* NaCl-type lanthanum arsenide: PET-MAD-S 1.6 (machine-learned potential) average volume per atom 29.1 Å³/atom [observed: volume 29.09 Å³/atom (diffraction)]